Simulation summary

At the GGA-PBEsol level, AlZn3Sr2 in Cm (remark: without LO-TO splitting) shows a highest Γ-point phonon frequency of 247 cm^-1.
According to MACE-MPA-0 (machine-learned potential), Sc2PbGeO6 in R3 (on the lattice of PbSc2SnO6) (remark: without LO-TO splitting) has a highest Γ-point phonon frequency of 581 cm^-1.
At the r²SCAN level, V4ScZr3Ge4 in I4mm (remark: without LO-TO splitting) shows a highest Γ-point phonon frequency of 303 cm^-1.
At the PET-OMAD-S (machine-learned potential) level, ZnCu2SiSe2Te2 in Fmm2 (-1% uniaxial strain along [001]) (remark: without LO-TO splitting) shows a highest Γ-point phonon frequency of 363 cm^-1.
According to PET-OMAD-S (machine-learned potential), Cu3Pt in I4/mmm (remark: without LO-TO splitting) has a highest Γ-point phonon frequency of 239 cm^-1.
At the r²SCAN level, Mg4GeSe5 in I4/m (+1% biaxial strain in the (001) plane) (remark: without LO-TO splitting) shows a highest Γ-point phonon frequency of 220 cm^-1.
At the BLYP level, Bi2Ca2RbCs in P4mm (remark: without LO-TO splitting) shows a highest Γ-point phonon frequency of 164 cm^-1.
According to GGA-PBEsol, YCaC4 in Cmmm (remark: without LO-TO splitting) has a highest Γ-point phonon frequency of 1770 cm^-1.
According to GGA-PBEsol, GaAu2Zr in I4/mmm (remark: without LO-TO splitting) has a highest Γ-point phonon frequency of 175 cm^-1.
At the SCC-DFTB (tight binding) level, hexagonal diamond Si in P63/mmc (-1% biaxial strain in the (11-20) plane) (remark: without LO-TO splitting) shows a highest Γ-point phonon frequency of 512 cm^-1. In the lab, unstrained Si (4-layer polytype, P63/mmc) shows a highest zone-centre phonon of 516 cm⁻¹ (powder, Raman at room temperature).
At the r²SCAN level, Tl2H2I3Br in Fmm2 (+1% biaxial strain in the (001) plane, other dimensions held) (remark: doubtful: the cell may not be fully relaxed; without LO-TO splitting) shows a highest Γ-point phonon frequency of 1287 cm^-1.
According to GGA-PBEsol, Sc3ZrCu2 in P4/mmm (remark: without LO-TO splitting) has a highest Γ-point phonon frequency of 219 cm^-1.
According to rVV10, ZrSn2S3Te3 in P3m1 (remark: without LO-TO splitting) has a highest Γ-point phonon frequency of 289 cm^-1.
According to MACE-MPA-0 (machine-learned potential), HgZnSe2 in Cm (+1% uniaxial strain along [001]) (remark: without LO-TO splitting) has a highest Γ-point phonon frequency of 190 cm^-1.
At the MACE-MPA-0 (machine-learned potential) level, Mo3Ti in Fm-3m (remark: without LO-TO splitting) shows a highest Γ-point phonon frequency of 260 cm^-1.
At the LDA level, GaInSSe in P63mc (remark: without LO-TO splitting) shows a highest Γ-point phonon frequency of 314 cm^-1.
According to r²SCAN, PbSn3Si2 in Imm2 (remark: without LO-TO splitting) has a highest Γ-point phonon frequency of 324 cm^-1.
According to PET-OMat-S (machine-learned potential), VLa2CaO6 in R-3 (remark: without LO-TO splitting) has a highest Γ-point phonon frequency of 626 cm^-1.
At the GAM level, ZnCd2MgS4 in R3m (remark: without LO-TO splitting) shows a highest Γ-point phonon frequency of 356 cm^-1.
According to SevenNet-l3i5 (machine-learned potential), Sr3InO in Pm-3m (-2% biaxial strain in the (001) plane) (remark: without LO-TO splitting) has a highest Γ-point phonon frequency of 254 cm^-1.
At the GGA-PBEsol level, CdMg3O4 in Pmmm (+0.75% uniaxial strain along [100]) (remark: without LO-TO splitting) shows a highest Γ-point phonon frequency of 559 cm^-1.
According to GGA-PBEsol, CdHgBeTe3 in Imm2 (remark: without LO-TO splitting) has a highest Γ-point phonon frequency of 426 cm^-1.
At the PET-MAD-S 1.6+D3(BJ) (machine-learned potential) level, KRbCsSb in F-43m (remark: without LO-TO splitting) shows a highest Γ-point phonon frequency of 109 cm^-1.
According to r²SCAN, HfRb2Cl6 in P-3m1 (remark: without LO-TO splitting) has a highest Γ-point phonon frequency of 333 cm^-1.